G0W0@HSE06 predicts that zinc-blende indium arsenide (start: HSE06) has a smallest direct quasiparticle gap from G0W0 on top of HSE06 of 0.51 eV and a minimum direct gap minus fundamental gap (G0W0 on HSE06) of 0.00 eV. When it is measured, the band gap is 0.41 eV (12 K, photoluminescence).